{"formula": "orthorhombic lead tellurate", "sg": "Pbcn, orthorhombic", "xc": "hybrid DFT (HSE06)", "theoretical Eg^dir [eV]": 3.42, "theoretical band gap with SOC [eV]": 3.24}
{"formula": "cubic Al6Sr4O12Se", "sg": "I-43m, cubic", "xc": "hybrid DFT (HSE06)", "theoretical Eg^dir [eV]": 4.13}
{"formula": "trigonal Hg2TeS", "sg": "P3m1, trigonal", "xc": "hybrid DFT (HSE06)", "theoretical E_gap [eV]": 0.00}
{"formula": "orthorhombic Pt3Pr2", "sg": "Cmce, orthorhombic", "case": "(131)-oriented surface", "xc": "DFT (r2SCAN)", "surface formation energy [J m-2]": 1.20}
{"formula": "Sc2ZnO4 spinel", "xc": "QSGW with the vertex", "Eg (QSGW with vertex corrections) [eV]": 6.66, "minimum direct band gap from QSGW with vertex corrections [eV]": 6.66}
{"formula": "PmAg3Te3", "sg": "R-3", "xc": "r2SCAN+rVV10", "remark": "4f moments left out", "magnetization M [μB/atom]": 0.00}
{"formula": "orthorhombic Pd5Mn3", "sg": "Cmmm, orthorhombic", "xc": "DFT (r2SCAN)", "magnetization M [μB/atom]": 0.53}
{"formula": "rhombohedral Zn15Au2Y2", "sg": "R-3m, rhombohedral", "case": "(10-11)-oriented surface", "xc": "DFT (r2SCAN)", "electron work function [eV]": 4.00}
{"formula": "GaAlSb2", "sg": "R3m", "xc": "G0W0 from r2SCAN (with r2SCAN's spin-orbit coupling added)", "theoretical smallest direct gap from G0W0 with spin-orbit coupling [eV]": 0.98, "theoretical direct QP gap minus fundamental QP gap (G_0W_0, SOC included) [eV]": 0.00}
{"formula": "hexagonal CdAuTb", "sg": "P-62m, hexagonal", "xc": "DFT (r2SCAN)", "E_f [eV atom⁻¹]": -0.75}
{"formula": "tetragonal Ni2HgO4", "sg": "I41/amd, tetragonal", "case": "(001)-oriented surface", "xc": "r2SCAN+U+rVV10", "surface formation energy [J m-2]": 1.01}
{"formula": "CaGa2As2O7", "sg": "R32", "xc": "r2SCAN+rVV10", "magnetization M [μB/atom]": 0.00}
{"formula": "monoclinic AlCuP2S6", "sg": "P21/c, monoclinic", "xc": "hybrid DFT (HSE06)", "theoretical Eg^dir [eV]": 3.49}
{"formula": "crednerite MnCuO2", "case": "double counting: following, kelvin: 600", "xc": "r2SCAN+DMFT at 600 K, paramagnetic", "maximum single-axis long-lived local moment of the paramagnetic phase from DMFT [μB]": 3.88, "largest unscreened (instantaneous) local moment along one axis within DMFT [μB]": 3.95}
{"formula": "monoclinic aluminum antimonate", "sg": "C2/m, monoclinic", "xc": "DFT (r2SCAN)", "modulus of elasticity in shear [GPa]": 82, "Young's modulus E [GPa]": 214}
{"formula": "orthorhombic potassium tin tribromide", "sg": "Pnma, orthorhombic", "xc": "hybrid DFT (HSE06)", "theoretical Eg^dir [eV]": 3.43}
{"formula": "monoclinic PdCuRbSe5", "sg": "P21/m, monoclinic", "xc": "r2SCAN+rVV10", "E_f [eV atom⁻¹]": -0.50}
{"formula": "monoclinic Al7GaN8", "sg": "Cm, monoclinic", "case": "magnesium atom occupying an aluminum lattice site", "xc": "r2SCAN, against HSE06's band edges", "acceptor ionization energy [eV]": 1.03, "deepest defect level measured from the nearest band edge [eV]": 1.03, "defect-related photoluminescence (PL) peak energy [eV]": 3.60, "classical capture barrier height in the configuration coordinate diagram [eV]": 5.36}
{"formula": "monoclinic CdHf15Si16", "sg": "Cm, monoclinic", "xc": "DFT (r2SCAN)", "ρ_calc [g/cm^3]": 9.86, "energy above the convex hull of competing phases [meV atom⁻¹]": 68, "atomization energy per atom [eV atom⁻¹]": 6.09, "density of states at the Fermi level [per eV per atom]": 0.28}
{"formula": "chalcostibite CuSbS2", "sg": "Pnma", "xc": "hybrid DFT (HSE06)", "theoretical E_gap [eV]": 1.66, "observed": "optical gap = 1.4 eV (taken as an indirect edge, at an unstated temperature, by diffuse reflectance, on a powder)"}
{"formula": "tetragonal WVTa", "sg": "I4mm, tetragonal", "case": "(101)-oriented surface", "xc": "DFT (r2SCAN)", "surface formation energy [J m-2]": 3.01}
{"formula": "monoclinic Mo2Mg4O9", "sg": "C2/c, monoclinic", "xc": "r2SCAN+U", "mean atomic volume [Å^3/atom]": 10.6}
{"formula": "triclinic sodium metaphosphate", "sg": "P-1, triclinic", "xc": "DFT (r2SCAN)", "E_f [eV atom⁻¹]": -2.40, "observed": "NaPO3 (phase not stated): formation enthalpy = -1207 kJ/mol, or -2.502 eV/atom (298.15 K)"}
{"formula": "Ag2CdSnS4", "sg": "Pm", "xc": "r2SCAN+rVV10", "magnetization M [μB/atom]": 0.00}
{"formula": "monoclinic Pb5S2Br6", "sg": "C2/m, monoclinic", "xc": "a search for hops corrected in HSE06 (with a learned potential, which alone relaxed some or all structures)", "HSE06 migration energy for vacancy-mediated Br diffusion along the most favorable pathway [eV]": 0.404}
{"formula": "Hf5TiC5", "sg": "C2/m", "case": "interstitial Ne", "xc": "DFT (r2SCAN)", "Ne binding energy (one added atom) [eV]": -4.52, "relaxation volume of one Ne interstitial [Å³]": 7.3, "change in total magnetization of the cell upon insertion of one Ne atom [μB]": 0.00}
{"formula": "orthorhombic Sc5As4Te", "sg": "Immm, orthorhombic", "case": "(001)-oriented surface", "xc": "r2SCAN+rVV10", "electron work function [eV]": 3.56}
{"formula": "tetragonal Al2ZrGe", "sg": "I4/mmm, tetragonal", "case": "(112)-oriented surface", "xc": "DFT (r2SCAN)", "electron work function [eV]": 4.27}
{"formula": "MgCu2-type W2Zr", "xc": "RPBE", "remark": "−2.80 eV and −2.49 eV on other faces", "RPBE ΔE_ads(*O) [eV]": -2.99}
{"formula": "Cr5N6", "sg": "P63/mcm", "case": "interstitial F", "xc": "DFT (r2SCAN)", "remark": "with the framework broken", "F binding energy (one added atom) [eV]": -1.28}
{"formula": "perovskite lutetium chromite", "xc": "hybrid DFT (HSE06)", "theoretical Eg^dir [eV]": 4.53, "ρ_calc [g/cm^3]": 8.60, "energy above the convex hull of competing phases [meV atom⁻¹]": -27}
{"formula": "trigonal Al2GaP3", "sg": "P3m1, trigonal", "xc": "DFT (r2SCAN)", "bulk elastic modulus [GPa]": 89}